First-principles data

## Ga2Al2N3As in P3m1
rMS-RPBEl results
volume per atom: 13.4 A^3/atom

## Zn2Cd3S3Te2 in C2, No. 5
PET-OMAD-S (machine-learned potential) results
volume per atom: 25.5 A^3/atom

## HgZn3Se4 in R3m, No. 160
r2SCAN results
volume per atom: 24.3 A^3/atom

## Sn9Si in R3m, No. 160, biaxially strained by +2% in the (0001) plane
PET-MAD-S 1.6 (machine-learned potential) results
volume per atom: 34.8 A^3/atom

## KSeO2F in P2_1/m, No. 11
r2SCAN results
volume per atom: 18.3 A^3/atom

## TaCo2B4 in Immm, No. 71
r2SCAN results
volume per atom: 8.3 A^3/atom

## MgAg2GeSe4 in I-4, +1.6% uniaxial strain along [100]
B1WC results
volume per atom: 25.1 A^3/atom

## ScNi2Pb in Fm-3m, No. 225
r2SCAN+rVV10 results
volume per atom: 15.5 A^3/atom

## Hg6S3Se2Te in R3m, No. 160
PBEsol results
volume per atom: 27.9 A^3/atom

## Zn8SeTe7 in P3m1
r2SCAN results
volume per atom: 27.9 A^3/atom

## WMo2VC4 in Pmm2, No. 25
r2SCAN results
volume per atom: 10.1 A^3/atom

## SnSe in P6_3mc, No. 186
LDA results
volume per atom: 27.0 A^3/atom
experiment: SnSe (Fm-3m): volume = 27.27 Å³/atom (diffraction)

## LaFe2Ge in R-3m, No. 166
PBEsol results
remark: doubtful: it relaxed to a cell whose proportions differ from the given one's by over 8%
volume per atom: 18.3 A^3/atom

## In2AlNAs2 in I-4m2, No. 119, biaxially strained by +0.5% in the (001) plane
PET-OMat-S (machine-learned potential) results
volume per atom: 22.6 A^3/atom

## ScBi3As4O16 in P2
HISS results
volume per atom: 12.3 A^3/atom

## ZrNb3C3 in R3m, No. 160, at a pressure of 4.5 GPa
r2SCAN+SOC results
volume per atom: 12.8 A^3/atom